* Ag₃Ru₄Te₈Cl₃ (space group No. 31): r2SCAN net moment 0.00 μB per atom
* MnFeCo₄AlSi (space group No. 123): r2SCAN volume 11.1 Å³ per atom
* Ta₂Nb₄C₅N (space group No. 12): anisotropic Eliashberg theory in r2SCAN superconducting temperature by anisotropic Eliashberg theory in r2SCAN 12.2 K
* bismuth tantalum niobium oxide Bi₄Ta₆Nb₁₂O₁₃ (space group No. 123): r2SCAN volume 15.8 Å³ per atom
* barium strontium arsenide BaSr₂As (space group No. 166): r2SCAN+rVV10 shear modulus 6 GPa, Young's modulus 16 GPa
* intermetallic TaW₃ (space group No. 71): r2SCAN root-mean-square Fermi velocity 8.87 10⁵ m/s, plasma frequency along a 6.55 eV, plasma frequency along b 6.53 eV, plasma frequency along c 6.33 eV
* ordered Cs₂ZnSn₀.₅Ge₀.₅Te₄ (space group No. 9), temperature: 300: r2SCAN+rVV10 lattice thermal conductivity along c at 300 K by the Boltzmann equation in r2SCAN 0.18 W/(m K)
* GeSi₂N₄ (space group No. 9): r2SCAN energy of formation -0.90 eV per atom
* cesium cadmium gallium oxide Cs₃CdGaO₄ (space group No. 19): HSE06 net moment 0.00 μB per atom
* TiGe₂O₆ (space group No. 136): r2SCAN+U energy of formation -2.35 eV per atom
* ZnGaON (space group No. 160), temperature: 300, grain: 20, mass of: Ga, mass: 100.0: Boltzmann equation in the hybrid HSE06, with Ga's mass set to 100 mean lattice thermal conductivity in grains of 20 nm at 300 K by the Boltzmann equation in HSE06, with one element's mass changed 11.17 W/(m K)
* cadmium phosphide CdP₂ (space group No. 33): HSEsol volume 22.7 Å³ per atom [lab value: volume = 23.07 Å³/atom (diffraction)]
* nickel vanadium oxide NiV₂O₆ (space group No. 12): r2SCAN+U lowest optical vibration at Γ 137 cm⁻¹
* lutetium hafnium tantalum oxide LuHfTaO₃ (space group No. 174): r2SCAN volume 12.4 Å³ per atom
* magnesium vanadium platinum germanide MgV₂Pt₃Ge₃ (space group No. 44): SCAN density 10.23 g/cm³
* HfSiAs (space group P4/nmm), spin-orbit: if heavy: the Boltzmann equation for a metal (on r2SCAN's electron-phonon coupling, with PBEsol's spin-orbit correction) phonon-limited resistivity at 300 K in r2SCAN, with any correction for spin-orbit coupling 19.39 μΩ cm, phonon-limited resistivity at 300 K along the best direction in r2SCAN, with any correction for spin-orbit coupling 14.24 μΩ cm, ratio of the highest to the lowest resistivity by direction in r2SCAN, with any correction for spin-orbit coupling 4.93, mean free path of electrons at 300 K in r2SCAN, with any correction for spin-orbit coupling 8.9 nm, Drude lifetime of the electrons at 300 K in r2SCAN, with any correction for spin-orbit coupling 9.8 fs, resistivity at 300 K of a square wire 8 nm wide in r2SCAN, with any correction for spin-orbit coupling 30.5 μΩ cm
* intermetallic LiZnGa(101̄3) surface (space group No. 194): r2SCAN surface energy 0.71 J/m²
* MgTiSb2F12 (space group P3): DD-r2SCANH with spin-orbit coupling calculated band gap 7.39 eV
* TaNbNi6 (space group P4/mmm), (112) surface, no spin: r2SCAN surface energy 2.48 J/m²
* vanadium iridium germanide VIrGe (space group No. 216): HSE06 with spin-orbit coupling where it matters, at 300 K density-of-states mass of the electrons in HSE06 1.58 mₑ
* thallium vanadium oxide Tl₂VO₃ (space group No. 11): r2SCAN+U (remark: the magnetic order is undecided) largest atomic moment 0.76 μB, magnetisation 0.10 T, lead of parallel spins over the best other order 0.0 meV per magnetic atom
* Na₃Li₂Cu₃Ti₄O₁₂ (space group No. 12): r2SCAN+U (remark: without LO-TO splitting) top optical phonon 755 cm⁻¹
* Zr₂Rh₂GeTe(001) surface (space group No. 115): PBEsol (remark: may be polar) surface energy 1.76 J/m²
* M'-YTaO₄: Boltzmann equation in r2SCAN share of the lattice thermal conductivity that is tunnelling between modes at 300 K by the Boltzmann equation in r2SCAN 5.08 %, ratio of the best direction's lattice thermal conductivity to the worst's at 300 K by the Boltzmann equation in r2SCAN 1.67, lattice thermal conductivity in its worst direction at 300 K by the Boltzmann equation in r2SCAN 4.73 W/(m K), mean width of the phonons, as a share of their frequency, at 300 K by the Boltzmann equation in r2SCAN 1.86 %, mean lattice thermal conductivity in r2SCAN at 300 K 6.5 W/(m K)
* strontium dysprosium oxide SrDy₂O₄ (space group No. 62): GW (G0W0@r2SCAN) (remark: 4f levels left out) calculated band gap 6.01 eV
* HgCd3As2I3 (space group Pa-3): HSE06 energy of formation -0.40 eV per atom
* SrHf2N3 (space group P-3m1): r2SCAN volume 13.3 Å³ per atom
* GaAsHI (space group P3m1): r2SCAN with independent particles and HSE06's gap, where absorption reaches 1 per μm photon energy at which absorption reaches 1 per μm 1.10 eV
* CsInSe2 (space group C2/c): r2SCAN+rVV10 calculated band gap 2.21 eV [lab value: CsInSe2 (phase not stated): band gap = 2.81 eV]
* molybdenum aluminum silicide Mo₂AlSi₃ (space group No. 151), (21̄1̄1) surface plane: r2SCAN surface energy 2.26 J/m²
* OsAs₂P₂ (space group No. 14): r2SCAN+rVV10 bulk modulus 159 GPa
* VSbO₅ (space group No. 15): r2SCAN+rVV10 volume 13.3 Å³ per atom